Within r²SCAN, a neutral Nb vacancy in NbVC2 (R-3m) (28-atom cell) is found to have a density of states within about 0.4 eV of the Fermi level of 0.368 states/eV per atom.
Within GGA-PBEsol, Pt3Pd2 (C2/m) is found to have a shortest distance between two atoms of 2.728 Å.
Measurements on In1 S1 (Pnnm) find a volume of 23.29 Å³/atom (diffraction). Within MACE-MPA-0+D3(BJ) (machine-learned potential), hexagonal In1 S1 (P63/mmc, No. 194) is found to have a volume of 27 Å³ per atom.
Measurements on Nb2 O5 (phase not stated) find an electron affinity of 4.25 eV (from conduction band minimum versus vacuum). an orthorhombic Nb2 O5(010) slab (Pmmn, No. 59) (19.3 Å film) was studied in GGA-PBE, where its electron affinity equals 4.5 eV.
In the lab, Ti (hcp, P63/mmc) shows a work function of 4.33 eV. a face-centered cubic Ti(001) slab (14.2 Å film) was studied in GGA-PBEsol, where its work function equals 4.2 eV.
a rhombohedral Hf4 N3(11-20) slab (R3m, No. 160) (4.8 Å film) was studied in GGA-PBE, where its surface energy equals 2.3 J/m².
Measurements on Pt2Si (I4/mmm) find a volume of 15.49 Å³/atom (diffraction). Within MACE-MPA-0 (machine-learned potential), Pt2Si (I4/mmm) (remark: doubtful) is found to have a volume of 16 Å³ per atom.
V_Si[0] (3-fold site) in hexagonal C1 Ge1 Si2 (P63mc, No. 186) (32-atom cell, from the pure elements) was studied in GGA-PBEsol (remark: doubtful), where its formation energy equals -0.7 eV.
Within GGA-PBE, the (100) surface of alpha-PbO2-type SnO2 (Pbcn) (4.7 Å film) (remark: doubtful: it includes the strain energy of another functional's geometry) is found to have a surface energy of 1.6 J/m².
V_C[0] (next to 5 Hf and 1 Zr) in tetragonal C2 Hf1 Zr1 (P4/nmm, No. 129) (32-atom cell) was studied in GGA-PBEsol, where its mean outward shift of the defect site's first shell of neighbours equals 0.073 Å and its largest shift of a host atom equals 0.074 Å.
trigonal S1 Se1 Zn2 (P3m1, No. 156) was studied in GGA-PBEsol, where its lattice constant a equals 3.878 Å and its lattice constant c equals 6.375 Å.
Within PBE+D3(BJ), monoclinic S1 Se3 Sn2 (Pm, No. 6) is found to have a lattice constant a of 5.954 Å, a lattice constant b of 3.794 Å, a lattice constant c of 6.561 Å, a density of 5.674 g/cm³, a mean distance to the nearest neighbour of 2.663 Å and a β of the conventional cell of 90.02 °.
V_Si[0] in 2H-SiC (P63mc, No. 186) (48-atom cell, C-rich) was studied in DFT-LDA (remark: doubtful: it includes the strain energy of another functional's geometry), where its formation energy equals 8.0 eV.
Within HSE06@PBE, a neutral S-on-Sn antisite (next to 2 S and 4 Se) in a sheet of SnSSe (36-atom cell) is found to have an ionization energy of 6.7 eV.
trigonal Al2 Co1 (P-3m1, No. 164) was studied in MEAM (force field) (remark: doubtful: it relaxed to a cell whose proportions differ from the given one's by over 8%), where its volume equals 14 Å³ per atom.
monoclinic Cd2 Hg1 Te4 Zn1 (C2, No. 5) was studied in GGA-PBEsol, where its density equals 6.375 g/cm³, its mean distance to the nearest neighbour equals 2.703 Å, its mean distance from Zn to its 4 nearest neighbours equals 2.638 Å and its mean distance from Hg to its 4 nearest neighbours equals 2.814 Å.